Al8P3As5 (P2, no. 3); MACE-MPA-0+D3(BJ) (machine-learned potential) (remark: without LO-TO splitting); maximum zone-center phonon frequency (no LO-TO splitting): 410 cm⁻¹
MoSi2C3 (P63mc); PET-OMat-S (machine-learned potential) (remark: without LO-TO splitting); maximum zone-center phonon frequency (no LO-TO splitting): 789 cm⁻¹
rock-salt TiN (Fm-3m, no. 225), (001) in-plane biaxial strain of -0.75%; GFN1-xTB (tight binding) (remark: without LO-TO splitting); maximum zone-center phonon frequency (no LO-TO splitting): 305 cm⁻¹
1T-PdTe2, (0001) in-plane biaxial strain of +2.4%; GGA-PBEsol (remark: without LO-TO splitting); maximum zone-center phonon frequency (no LO-TO splitting): 175 cm⁻¹
MnPbSTe (R3m); MACE-MPA-0 (machine-learned potential) (remark: not the ground state; doubtful: it relaxed to a cell whose proportions differ from the given one's by over 8%; without LO-TO splitting); maximum zone-center phonon frequency (no LO-TO splitting): 159 cm⁻¹
Cd2ZnSeTe2 (Imm2, no. 44); LDA (remark: without LO-TO splitting); maximum zone-center phonon frequency (no LO-TO splitting): 190 cm⁻¹
Cd3ZnSe4 (Pm, no. 6); Stillinger-Weber (force field) (remark: without LO-TO splitting); maximum zone-center phonon frequency (no LO-TO splitting): 304 cm⁻¹
SrSi2 (P4132, no. 213); r²SCAN (remark: without LO-TO splitting); maximum zone-center phonon frequency (no LO-TO splitting): 408 cm⁻¹
NiAl5 (Amm2, no. 38); MACE-MPA-0 (machine-learned potential) (remark: without LO-TO splitting); maximum zone-center phonon frequency (no LO-TO splitting): 324 cm⁻¹
Mg3Hf2O7 (Cmc21, no. 36); MACE-MPA-0 (machine-learned potential) (remark: without LO-TO splitting); maximum zone-center phonon frequency (no LO-TO splitting): 724 cm⁻¹
Mn3Fe3Ge2 (R-3m); SevenNet-l3i5 (machine-learned potential) (remark: without LO-TO splitting); maximum zone-center phonon frequency (no LO-TO splitting): 271 cm⁻¹
RuCoSi4 (R-3m, no. 166); PET-OMat-S (machine-learned potential) (remark: without LO-TO splitting); maximum zone-center phonon frequency (no LO-TO splitting): 335 cm⁻¹
marcasite-type FeP2, (001) in-plane biaxial strain of +4.5%; GGA-PBEsol (remark: without LO-TO splitting); maximum zone-center phonon frequency (no LO-TO splitting): 430 cm⁻¹
Ga2AlN2Sb (P3m1, no. 156); GGA-PBEsol (remark: without LO-TO splitting); maximum zone-center phonon frequency (no LO-TO splitting): 648 cm⁻¹
HfTe2I2, 2D slab; r²SCAN (remark: without LO-TO splitting); maximum zone-center phonon frequency (no LO-TO splitting): 226 cm⁻¹
TiSiO4 (F-43m, no. 216); PBE+rVV10L (remark: without LO-TO splitting); maximum zone-center phonon frequency (no LO-TO splitting): 1059 cm⁻¹
Sr2ZrTiO6 (Amm2, no. 38); rigid-ion Morse (force field) (remark: doubtful; without LO-TO splitting); maximum zone-center phonon frequency (no LO-TO splitting): 963 cm⁻¹
L12 TaIr3 (Pm-3m, no. 221), (001) in-plane biaxial strain of +2.25%; GGA-PBEsol (remark: without LO-TO splitting); maximum zone-center phonon frequency (no LO-TO splitting): 171 cm⁻¹
Ta3Mo5Si8 (Pmm2, no. 25); PET-OMat-S (machine-learned potential) (remark: without LO-TO splitting); maximum zone-center phonon frequency (no LO-TO splitting): 415 cm⁻¹
BaCdF4 (R-3m, no. 166); SevenNet-0 (machine-learned potential) (remark: without LO-TO splitting); maximum zone-center phonon frequency (no LO-TO splitting): 323 cm⁻¹
Ti2VC3 (Immm); PET-OMAD-S (machine-learned potential) (remark: without LO-TO splitting); maximum zone-center phonon frequency (no LO-TO splitting): 675 cm⁻¹
CuMg (Pm-3m, no. 221); AM05 (remark: without LO-TO splitting); maximum zone-center phonon frequency (no LO-TO splitting): 245 cm⁻¹
2H-SiC (P63mc), +1.5% biaxial strain in the (0001) plane; GGA-PBE (remark: without LO-TO splitting); maximum zone-center phonon frequency (no LO-TO splitting): 813 cm⁻¹ [expt.: unstrained SiC (3-layer polytype, F-43m): highest zone-centre phonon 795 cm⁻¹ (Raman)]
Sr3Ga (Fm-3m, no. 225); LDA (remark: without LO-TO splitting); maximum zone-center phonon frequency (no LO-TO splitting): 120 cm⁻¹
WTaGe2Si2 (P4mm, no. 99); MACE-MPA-0 (machine-learned potential) (remark: without LO-TO splitting); maximum zone-center phonon frequency (no LO-TO splitting): 305 cm⁻¹
Cu2GaAlO4 (C2/m, no. 12); SevenNet-l3i5 (machine-learned potential) (remark: without LO-TO splitting); maximum zone-center phonon frequency (no LO-TO splitting): 722 cm⁻¹
wurtzite AlN (P63mc); GGA-PBEsol (remark: without LO-TO splitting); maximum zone-center phonon frequency (no LO-TO splitting): 715 cm⁻¹ [expt.: AlN (F-43m): highest zone-centre phonon 646 cm⁻¹ (film, infrared spectroscopic ellipsometry)]
SrPbTi2O6 (Fm-3m, no. 225); GGA-PBE (remark: without LO-TO splitting); maximum zone-center phonon frequency (no LO-TO splitting): 786 cm⁻¹
HgZn3Se2Te2 (Pmm2), +1.5% uniaxial strain along [100]; Stillinger-Weber (force field) (remark: without LO-TO splitting); maximum zone-center phonon frequency (no LO-TO splitting): 305 cm⁻¹
WS2 (P63/mmc, no. 194), (0001) in-plane biaxial strain of +2.4%; optB86b-vdW (remark: without LO-TO splitting); maximum zone-center phonon frequency (no LO-TO splitting): 421 cm⁻¹ [expt.: unstrained WS2 (P63/mmc): highest zone-centre phonon 438.3 cm⁻¹ (powder, 300 K, infrared reflectance)]
purple gold (AuAl2), +1.6% [001] uniaxial strain, lateral dimensions fixed; EAM (force field) (remark: without LO-TO splitting); maximum zone-center phonon frequency (no LO-TO splitting): 188 cm⁻¹
Sc5InN6 (P2/m); r²SCAN (remark: without LO-TO splitting); maximum zone-center phonon frequency (no LO-TO splitting): 653 cm⁻¹